First-principles data

Ga4PBi2Sb in I-42m by PBEsol -> atomic volume 27.5 Å³ per atom
tetragonal Na3AuO3 in P4_2/mnm, No. 136 by SevenNet-l3i5 (machine-learned potential) -> atomic volume 15.0 Å³ per atom
alpha-elemental magnesium by PET-OMAD-S (machine-learned potential) -> atomic volume 22.4 Å³ per atom; vs measured: volume 23.24 Å³/atom (diffraction)
hcp Nb in P63/mmc by PET-OMat-S (machine-learned potential) -> atomic volume 18.9 Å³ per atom; vs measured: Nb (Im-3m): volume 18.07 Å³/atom (diffraction)
orthorhombic Pb3ZrTi2O9 in Pmm2, No. 25, +1.5% [100] uniaxial strain by LDA -> atomic volume 12.9 Å³ per atom
CuAc4HgGe2 in R-3m by r2SCAN -> atomic volume 29.8 Å³ per atom
B2 AuCd by revPBE -> atomic volume 19.8 Å³ per atom; vs measured: volume 18.30 Å³/atom (diffraction)
trigonal HfPtS2Se2 in P3m1, No. 156, -1% [1-100] uniaxial strain by r2SCAN+D3(BJ) -> atomic volume 22.2 Å³ per atom
rhombohedral La2Zn17 in R-3m, No. 166 by PET-OMat-S (machine-learned potential) -> atomic volume 16.9 Å³ per atom; vs measured: volume 16.89 Å³/atom (diffraction)
K2PdH4 in I4/mmm by PBE -> atomic volume 18.8 Å³ per atom
rhombohedral Bi2RuAlO6 in R-3, No. 148 by r2SCAN -> atomic volume 11.7 Å³ per atom
monoclinic Rb3Ge3Br2ClI6 in Cm, No. 8, biaxially strained by +0.75% in the (001) plane by MACE-MPA-0+D3(BJ) (machine-learned potential) -> atomic volume 39.3 Å³ per atom